Simulation summary

Calculations on the palladium nickel silicide PdNi6Si4 [P3m1] with DFT (r2SCAN) yield a volume of 12.0 Å³/atom. With DFT (r2SCAN), we obtain for NbW intermetallic [Cmmm] a density of states within about 0.2 eV of the Fermi level of 0.668 states/eV per atom and a mean Fermi velocity of 7.091 10⁵ m/s. With HSE12s, we obtain for ordered Hf0.5Ti0.5Te2 [P2/m] a density of states within about 0.2 eV of the Fermi level of 0.188 states/eV per atom. With PET-OMat-S (machine-learned potential), we obtain for YRu2Zn3 intermetallic [P6/mmm] an elastic constant C44 of 57.83 GPa, a Poisson's ratio (Hill average) of 0.348, a longitudinal speed of sound in a polycrystal of 4.674 km/s, a transverse speed of sound in a polycrystal of 2.254 km/s and an elastic Debye temperature of 294.1 K. Calculations on Pb3SnS2Se2 [Pmm2] with mBJ yield a mean electron effective mass of 0.19 m_e. Calculations on Co2PtAl4 [R-3m] with EAM (force field) yield a volume of 13.8 Å³/atom. Calculations on CaFeCoC2 [I-4m2] with DFT (LDA) yield a volume of 11.0 Å³/atom. With SOGGA, we obtain for LaNi4Co intermetallic [Cmmm] a net magnetic moment of 0.42 μB/atom. Calculations on YCr2Ga2 intermetallic [I4/mmm] with mBEEF (remark: doubtful: it includes the strain energy of another functional's geometry) yield a formation energy of -0.35 eV/atom. Calculations on CaSrSTe [R3m] with DFT (r2SCAN) yield a bulk modulus of 45 GPa. With DFT (r2SCAN), we obtain for MoFe3 [Pm-3m] (remark: doubtful) an elastic Debye temperature of 396.8 K. Calculations on Mo5Cr [C2/m] (-1% uniaxial strain along [010]) with DFT (PBEsol) yield a density of states within about 0.2 eV of the Fermi level of 0.650 states/eV per atom, an energy relative to the unstrained cell of 2.003 meV/atom and a uniaxial stress, positive in tension of -4.148 GPa. Calculations on the barium copper selenide BaCu2Se2 [Pnma] with DFT (PBEsol) yield a hole mass (harmonic mean over directions) of 0.281 m_e. With DFT (r2SCAN), we obtain for lapieite (CuNiSbS3) (under biaxial strain of +1% in the (001) plane) a lattice constant a of 4.949 Å, a lattice constant b of 7.511 Å, a lattice constant c of 12.23 Å, a density of 4.972 g/cm³, a mean distance to the nearest neighbour of 2.280 Å and a shortest distance from Cu to its first shell of neighbours of 2.271 Å. Experiment gives CuNiSbS3 (P212121) a = 4.9, b = 7.422, c = 12.508 Å (X-ray diffraction, on the paper's own axes). Experiment gives unstrained CuNiSbS3 (lapieite, P212121) a density of 4.97 g/cm³. Calculations on the yttrium scandium oxide Y3ScO6 [R3] with hybrid DFT (HSE06) (remark: doubtful) yield a hole mass (harmonic mean over directions) of 2.452 m_e. With PBEsol+SOC, we obtain for ordered NiS0.5Se0.5 [P-4m2] (at the lattice parameters of Pt2SSe) (remark: doubtful) a largest spin moment on one atom of 0.084 μB. With DFT (r2SCAN), we obtain for the iron nickel nitride Fe3NiN4 [P-43m] a density of 6.206 g/cm³, a mean distance to the nearest neighbour of 1.821 Å, a lattice constant a of 4.227 Å and a mean distance from the Ni site to its 4 nearest neighbours of 1.892 Å. Calculations on the barium aluminum oxide Ba2Al2O5 [P4/mmm] with hybrid DFT (HSE06) yield a theoretical band gap of 2.69 eV. Calculations on D019 Fe3Ge (-1.2% [0001] uniaxial strain) with r2SCAN-L yield a net magnetic moment of 1.63 μB/atom. As measured, unstrained Fe3Ge (ε (hexagonal), P63/mmc) has a saturation moment per atom of 1.65 μB. With MACE-MPA-0 (machine-learned potential), we obtain for Sn2Cd3Se4Te [Imm2] a formation energy of -0.41 eV/atom. With PBEsol+DMFT, we obtain for Fe6GaCd [P4/mmm] a largest lasting moment of a d shell in the paramagnet of 2.197 μB and a largest instantaneous moment of a d shell of 2.528 μB. With MACE-MPA-0 (machine-learned potential), we obtain for TiSiC2 [P6_3mc] a bulk modulus of 136 GPa. Calculations on NiCu intermetallic [P3m1] with PET-OMat-S (machine-learned potential) yield a volume of 11.2 Å³/atom. With G0W0+BSE, we obtain for In2Ge2O7 [C2/m] (under 9 GPa pressure) a refractive index at 589 nm with excitons of 1.869.